First-principles data

Calculations on CsCl-type FeSi with GGA-PBEsol yield an incompressibility of 260 GPa. In the lab, FeSi (Pm-3m) shows a bulk modulus of 225 GPa (powder, experimental equation of state to 67 GPa).

Calculations on Nb3C2P in P63/mmc with PET-MAD-S 1.6 (machine-learned potential) yield an incompressibility of 220 GPa.

With PET-OMat-S (machine-learned potential), we obtain for MgNb<sub>2</sub>Ru<sub>3</sub> in P4/mmm an incompressibility of 163 GPa.

With GGA-PBEsol, we obtain for In<sub>4</sub>BAs<sub>5</sub> in Imm2 an incompressibility of 62 GPa.

Calculations on ScYInGa in P4mm with MACE-MPA-0 (machine-learned potential) yield an incompressibility of 60 GPa.

Calculations on Ti<sub>2</sub>AgCuAl<sub>2</sub> in P-6m2 with MACE-MPA-0 (machine-learned potential) yield an incompressibility of 105 GPa.

Calculations on Fe<sub>4</sub>Cu<sub>5</sub> in I4/mmm with GGA-PBEsol yield an incompressibility of 175 GPa.

With SG4, we obtain for MgSc<sub>2</sub>Sn in P4/mmm an incompressibility of 68 GPa.

With SevenNet-0 (machine-learned potential), we obtain for Sc<sub>3</sub>Au<sub>2</sub>Pt in P4/mmm an incompressibility of 107 GPa.

With MACE-MPA-0 (machine-learned potential), we obtain for ZrWMoN<sub>2</sub> in Cc an incompressibility of 235 GPa.

Calculations on ScTi<sub>2</sub>InC in P4/mmm with HSE yield an incompressibility of 142 GPa.

With GGA-PBEsol, we obtain for Sr<sub>2</sub>Sn<sub>3</sub>O<sub>8</sub> in C2/m an incompressibility of 109 GPa.

With GGA-PBEsol, we obtain for SrGeN<sub>2</sub> in I-42d an incompressibility of 116 GPa.

With HISS, we obtain for PtAgZn<sub>2</sub> in Fm-3m an incompressibility of 141 GPa.

With PET-OMat-S (machine-learned potential), we obtain for BaAgAuGa<sub>2</sub> in Imm2 an incompressibility of 53 GPa.

With GGA-PBEsol, we obtain for Al<sub>3</sub>As<sub>2</sub>Sb in P6<sub>3</sub>mc an incompressibility of 64 GPa.

With GGA-PBEsol, we obtain for Ca<sub>2</sub>GeSiN<sub>4</sub> in I-4 an incompressibility of 131 GPa.

With GGA-PBEsol, we obtain for LaSr<sub>4</sub> in R-3m an incompressibility of 16 GPa.

Calculations on CdAu<sub>2</sub>Al in P4/mmm with MACE-MPA-0 (machine-learned potential) (remark: doubtful: it relaxed to a cell whose proportions differ from the given one's by over 8%) yield an incompressibility of 101 GPa.

With GGA-PBEsol, we obtain for LiYTe2 in R-3m an incompressibility of 36 GPa.

Calculations on CaZrPt<sub>2</sub> in P4/mmm with SevenNet-l3i5 (machine-learned potential) yield an incompressibility of 103 GPa.

Calculations on La<sub>2</sub>RuP in Amm2 with GGA-PBEsol yield an incompressibility of 74 GPa.

Calculations on Sc<sub>2</sub>Au<sub>2</sub>CdCu in I4/mmm with PET-MAD-S 1.6 (machine-learned potential) yield an incompressibility of 101 GPa.

Calculations on calcite-type ScBO3 in R-3c with r²SCAN yield an incompressibility of 176 GPa. Experiment gives ScBO3 (R-3c) a bulk modulus of 166 GPa (synchrotron powder XRD in a diamond anvil cell at room temperature).